| formula | space group | case | theory | theoretical band-gap energy [eV] | experiment |
|---|---|---|---|---|---|
| tetragonal YNi<sub>2</sub>Cu<sub>4</sub> | I4/mmm | - | DFT (PBEsol) | 0.0 | - |
| trigonal ordered Na<sub>0.5</sub>Li<sub>0.5</sub>BeSb | P-3m1 | uniaxial [11-20] strain of +1.2% | GW (G0W0@HSE06) | 1.6 | - |
| CaTe | P63/mmc | - | HSE06 hybrid DFT | 2.5 | CaTe (Fm-3m): optical gap = 4.1 eV |
| orthorhombic Ni<sub>3</sub>S | Cmcm | same cell size and shape as Pd<sub>3</sub>S | PBEsol+DMFT | 0.0 | - |
| monoclinic Cs<sub>2</sub>RbInI<sub>4</sub> | P2/m | - | HSE06 hybrid DFT | 3.7 | - |
| rhombohedral Sc<sub>6</sub>TeO<sub>12</sub> | R-3 | - | HISS | 6.8 | - |
| monoclinic ordered TiTa<sub>0.5</sub>Nb<sub>0.5</sub>Cu<sub>4</sub> | C2/m | - | WC | 0.0 | - |
| monoclinic ScSb<sub>2</sub>Se<sub>2</sub>S<sub>2</sub>Br | C2/m | uniaxial [010] strain of +1% | DD-r²SCANH | 2.0 | - |
| tetragonal BaCa<sub>4</sub>Cd | P4/mmm | under biaxial strain of +1.5% in the (001) plane | r2SCAN meta-GGA | 0.0 | - |
| CoIn | Pm-3m | - | HSE06 hybrid DFT | 0.0 | - |
| orthorhombic ordered Hg<sub>0.8</sub>Zn<sub>0.2</sub>Se<sub>0.4</sub>Te<sub>0.6</sub> | Imm2 | - | DFT (PBEsol) | 0.0 | - |
| tetragonal ordered NaBa<sub>0.5</sub>Sr<sub>0.5</sub>Sb | P-4m2 | same cell size and shape as Na<sub>2</sub>BaSrAs<sub>2</sub> | HISS | 2.0 | - |
| monoclinic Hg<sub>2</sub>MgZn<sub>3</sub>S<sub>4</sub>Se<sub>2</sub> | Pm | - | r²SCANh | 1.2 | - |
| cubic PtCoSi | F-43m | - | HSEsol | 0.0 | - |
| orthorhombic Pb<sub>3</sub>Ge<sub>3</sub>Si<sub>2</sub> | Pmm2 | same cell size and shape as Sn<sub>3</sub>Ge<sub>3</sub>Si<sub>2</sub> | HSE06 hybrid DFT | 0.0 | - |
| Ru6Ge2Si | P-6 | on the lattice of Pd6Ge2Si | HSEsol | 0.0 | - |
| tetragonal Zr<sub>2</sub>NbAg | P4/mmm | - | SCAN | 0.0 | - |
| Mg2TaN3 | Cmc21 | - | optB86b-vdW | 3.0 | - |
| orthorhombic Cu<sub>2</sub>GeSSe<sub>2</sub> | Cmc2<sub>1</sub> | - | evGW0@r²SCAN | 0.5 | - |
| tetragonal YZnAsO | P4/nmm | - | DFT-LDA | 1.1 | band gap = 1.9 eV (optical) |
| trigonal Ca<sub>2</sub>SeF<sub>2</sub> | P-3m1 | - | HSE06 hybrid DFT | 3.8 | - |
| tetragonal ordered Ba<sub>0.8</sub>Sr<sub>0.2</sub>O | I4/m | sheared by +2.25% between the [110] and [001] axes | r2SCAN meta-GGA | 2.5 | - |
| trigonal InPbCrF<sub>6</sub> | P3 | - | HSE06 hybrid DFT | 3.3 | - |
| rhombohedral CuCNSe | R3m | - | evGW0@r²SCAN | 3.1 | - |
| rhombohedral FrPtF<sub>6</sub> | R-3m | biaxially strained by +2% in the (0001) plane, cell otherwise fixed | HSE03 | 0.0 | - |
| CaBiN | Pmmn | - | rev-vdW-DF2 | 0.0 | - |
| KLaSe2 | P-3m1 | - | GW (G0W0@HSE06) | 3.7 | - |
| SnSi3O8 | C2/m | on the lattice of GeSi3O8 | optB88-vdW | 4.1 | - |
| orthorhombic Sc<sub>2</sub>Ru<sub>3</sub>Ga | Cmmm | - | HSE12s | 0.0 | - |
| tetragonal ordered K<sub>2</sub>S<sub>0.5</sub>Se<sub>0.5</sub> | P4/mmm | - | HSE06 hybrid DFT | 3.1 | - |
| monoclinic Hf<sub>2</sub>SnPtSe<sub>8</sub> | P2/m | uniaxial [100] strain of +2.4% | rVV10 | 0.0 | - |
| La3ZnN | P4/mmm | - | r2SCAN meta-GGA | 0.0 | - |